Simulation summary

| Crystal | Symmetry | Case | Theory | Volume per atom [A^3/atom] | lab value |
|---|---|---|---|---|---|
| orthorhombic LiCrCO₄ | #62 | - | PBE+U | 10 | - |
| Pb4TeSe3 | Pm-3m | -2.4% uniaxial strain along [111] | GFN1-xTB (tight binding) | 27 | - |
| Ba4BiAsSb2O12 | I4/mmm | +1% uniaxial strain along [001] | PBEsol | 15 | - |
| tetragonal Ca₂TiMnO₆ | #123 | - | PET-OMat-S (machine-learned potential) | 11 | - |
| monoclinic TiMo₇ | #12 | - | PET-OMAD-S (machine-learned potential) | 15 | - |
| rhombohedral double perovskite Ba₂BiSbO₆ | - | -1.6% biaxial strain in the (10-10) plane | MACE-MPA-0 (machine-learned potential) | 16 | unstrained Ba2BiSbO6 (R-3): volume = 15.66 Å³/atom (diffraction) |
| orthorhombic ordered Hf₀.₅Ti₀.₅GeSi | #22 | -0.8% biaxial strain in the (010) plane | PBE | 16 | - |
| orthorhombic Ru₁₁Ni | #25 | - | GFN1-xTB (tight binding) | 14 | - |
| trigonal CdMn₂Te₃ | #156 | -2% uniaxial strain along [0001] | PBE | 25 | - |
| cubic Ca₃CS | #221 | - | PBEsol+D3(BJ) | 22 | - |
| orthorhombic CdBiS₂Cl | #62 | -1% biaxial strain in the (100) plane | PBEsol | 23 | unstrained CdBiS2Cl (Pnma): volume = 23.76 Å³/atom (293 K, diffraction) |
| KScSn2O6 | P4/mmm | at 12 GPa | PBEsol | 12 | - |
| RuCoPtAg | Pmmm | at 4.5 GPa | PBEsol | 14 | - |
| monoclinic ordered NiSi₀.₂₅Ge₀.₇₅ | #6 | - | PBE | 13 | - |
| fcc tin | - | - | PBEsol | 27 | Sn (I41/amd): volume = 27.06 Å³/atom (298 K, diffraction) |
| rhombohedral ordered SnS₀.₅Se₀.₅ | #166 | - | r2SCAN | 26 | - |
| tetragonal ordered Cd₀.₅Zn₀.₅Se | #115 | - | r2SCAN | 26 | - |
| rhombohedral PbZn₄SeTe₄ | #160 | - | PBEsol | 30 | - |
| hexagonal CoPd | #187 | -1.5% uniaxial strain along [0001] | PBEsol | 13 | - |
| tetragonal ScSnSe₂I | #119 | - | PET-OMAD-S (machine-learned potential) | 32 | - |
| ZrTi4N5 | I4/m | +2.4% uniaxial strain along [100] | PBE | 10 | - |
| trigonal Zn₂SnSe₂Te | #156 | at 1.5 GPa | vdW-DF2 | 28 | - |
| rhombohedral SrSc₂TiO₆ | #155 | - | MACE-MPA-0 (machine-learned potential) | 13 | - |
| B2 IrAl | #221 | - | PBEsol | 13 | - |
| tetragonal GdPt₉Cd₂ | #127 | - | PBE+U | 18 | - |
| cubic Pb₂TiSnO₆ | #225 | - | PBE | 13 | - |
| BiSb3SeTe5 | R3m | -1.5% uniaxial strain along [001] | PBE+D3(BJ) | 31 | - |
| monoclinic Zr₂FeSe₂S₂ | #8 | +0.5% biaxial strain in the (001) plane | PBE | 22 | - |
| monoclinic CdMg₅O₆ | #8 | - | LDA | 12 | - |
| tetragonal CaH₂GeO₄ | #122 | - | LDA | 10 | - |
| tetragonal RuMoNiSi₆ | #107 | at 4.5 GPa | r2SCAN | 14 | - |
| tetragonal Cs₂AgScCl₆ | #123 | - | SevenNet-0+D3(BJ) (machine-learned potential) | 29 | - |